Simulation summary

When rhombohedral Co6Cu in R-3m is calculated with EAM (force field), the C44 is 51.69 GPa, the νH is 0.336, the longitudinal wave velocity of the polycrystalline aggregate is 5.292 km/s, the transverse sound velocity vt of the polycrystalline aggregate is 2.629 km/s and the θD^el is 392.0 K. We ran PBE on the (100) surface of GaNO4 in I-4 (9.1 Å film) (remark: doubtful: it includes the strain energy of another functional's geometry) and found that its surface energy is -0.40 J m-2. We ran PBEsol on the neutral point defect C_N in rhombohedral HfNbCN in R3m (supercell of 28 atoms) and found that its mean radial displacement of the defect's first coordination shell (positive outward) is -0.025 Å and its largest host-atom relaxation distance is 0.039 Å. We ran HSE06@PBE on the neutral point defect V_Se (site 6 of 6) in triclinic ordered In0.25Ga0.75Te0.25Se0.75 in P1 (supercell of 32 atoms) and found that its computed largest gap near EF is 0.674 eV and its computed electronic gap between occupied and empty levels is 0.674 eV. In experiments on Si (Fd-3m), the band gap is 1.12 eV (diamond cubic, 300 K, absorptance spectroscopy with Tauc analysis). We ran PBE on diamond cubic elemental silicon in Fd-3m and found that its computed largest gap near EF is 0.643 eV and its computed electronic gap between occupied and empty levels is 0.643 eV. When rhombohedral TiHfCN in R3m is calculated with PBE, the a is 3.156 Å and the length of lattice vector c is 15.40 Å. We ran PBEsol on a (110)-oriented surface of NaCl-type gadolinium mononitride (5.2 Å thick layer) and found that its surface energy is 2.35 J m-2. Experiment gives MoS2 (P63/mmc) an electron affinity of 4 eV. When a 2D slab of 3R-molybdenum(IV) sulfide in R3m (2-layer stack) is calculated with r2SCAN+rVV10 (remark: doubtful), the conduction band minimum below the vacuum level is 4.24 eV. When rhombohedral AlBAsSb in R3m is calculated with revPBE, the computed Eg^dir is 1.115 eV. In experiments on Ga2AlN3 (alloy, P63mc), the band gap is 4.09 eV (film, photoluminescence peak). We ran HSE03 on the point defect Pb_Ga (site 1 of 2) in hexagonal Ga2AlN3 in P63mc (1 out of 12) and found that its computed largest gap near EF is 1.359 eV, its computed electronic gap between occupied and empty levels is 0.483 eV, its net magnetic moment of the simulation cell (spin only) is 1 μ_B and its maximum spin magnetic moment on a single atom is 0.209 μ_B. As measured, the (110) surface of GaAs (F-43m) has an ionisation energy of 5.5 eV (zinc blende, single crystal, (110) face, cleaved in UHV). When a (110)-oriented surface of zinc-blende gallium(III) arsenide (10.2 Å thick layer) is calculated with PBE, the IP is 4.91 eV. We ran PBE+D3(BJ) on a 2D slab of monoclinic ordered SnS1.25Se0.75 in Cm (2-layer stack) and found that its mean nearest-neighbour (NN) spacing is 2.618 Å, its height difference Δz between the highest and lowest atoms is 9.224 Å and its average interlayer spacing is 5.946 Å. When monoclinic NbWO4 in P21/c is calculated with PBEsol (remark: doubtful: it includes the strain energy of another functional's geometry), the E_f is -1.99 eV atom⁻¹. When the neutral point defect Te_Se (next to 1 Al and 2 In) in a sheet of ordered InAlSe1.5Te1.5 (supercell of 20 atoms) is calculated with PBE (remark: doubtful), the IP is 5.27 eV. When a (11-20)-oriented surface of rhombohedral HfTaO4 in R-3m (5.3 Å thick layer) is calculated with PBE, the mean nearest-neighbour (NN) spacing is 2.072 Å, the separation of the film's two opposite outermost atomic planes is 3.473 Å and the shortest nearest-neighbor distance is 2.003 Å. When the neutral point defect V_Fe (next to 4 As, 4 Fe and 1 Sb) in tetragonal ordered Fe2Sb0.5As0.5 in P4mm (supercell of 24 atoms) is calculated with PBEsol, the mean radial displacement of the defect's first coordination shell (positive outward) is -0.039 Å and the largest host-atom relaxation distance is 0.212 Å. When a (11-20)-oriented surface of trigonal K2NaCl3 in P-3m1 (6.5 Å thick layer) is calculated with PBE, the mean nearest-neighbour (NN) spacing is 2.947 Å, the separation of the film's two opposite outermost atomic planes is 4.546 Å and the shortest nearest-neighbor distance is 2.773 Å. When a (110)-oriented surface of tetragonal ordered W0.6Mo0.4 in I4/mmm (8.9 Å thick layer) is calculated with PET-OMat-S (machine-learned potential), the surface energy is 3.03 J m-2. When tetragonal Li4WO4 in I4/m is calculated with PET-OMat-S (machine-learned potential), the cell volume per atom is 10.7 Å³/atom. When TaNbC2 in P-6m2 is calculated with PBEsol (remark: doubtful: it includes the strain energy of another functional's geometry), the E_f is -0.44 eV atom⁻¹. We ran PBEsol on a 2D slab of In10AlGaTe12 (remark: doubtful) and found that its IP is 5.41 eV. We ran PBE on a (11-20)-oriented surface of wurtzite boron nitride (6.4 Å thick layer) and found that its surface energy is 2.22 J m-2. We ran LDA on a (010)-oriented surface of orthorhombic TiGeSi in Imm2 (3.5 Å thick layer) and found that its conduction band minimum below the vacuum level is 4.97 eV. We ran EAM (force field) on the (100) surface of TaNiAl2 in I-4m2 (5.7 Å film) and found that its surface energy is 1.29 J m-2. When the (11-20) surface of Cd2Hg2SeTe3 in P3m1 (11.3 Å film) is calculated with PBEsol, the conduction band minimum below the vacuum level is 4.42 eV. When a (11-20)-oriented surface of hexagonal CoPd in P-6m2 (9.3 Å thick layer) is calculated with PBE, the magnetic moment per atom is 1.11 Bohr magnetons per atom. When the point defect Al_Si in willemite-II trisilicon tetranitride in I-43d (doped with 16.7% aluminum) is calculated with PBE0 (remark: doubtful), the net magnetic moment of the simulation cell (spin only) is 1 μ_B. When a (11-20)-oriented surface of rhombohedral Si9C in R3m (3.7 Å thick layer) is calculated with PET-MAD-S 1.6 (machine-learned potential), the surface energy is 1.00 J m-2. When a neutral Al-on-Ga antisite (4-fold site) in Ga2AlN2As in P3m1 (24-atom cell, from the pure elements) is calculated with PET-OMat-S (machine-learned potential), the energy of formation is -0.80 eV. When zinc-blende germanium carbide is calculated with MACE-MPA-0 (machine-learned potential), the maximum phonon frequency at Γ (simulation cell) is 666.4 1/cm and the ΔH_mix from the Fd-3m end members C and Ge is 361.8 meV atom⁻¹. We ran LDA on a (010)-oriented surface of orthorhombic ordered Hf0.5Ti0.5Si2 in Amm2 (7.2 Å thick layer) and found that its vacuum work function is 4.72 eV. We ran PBE on the (110) surface of fluorite-type LaH2 in Fm-3m (9.9 Å film) and found that its electronic DOS in a window of about ±0.2 eV centered on the Fermi energy is 0.325 states/eV per atom.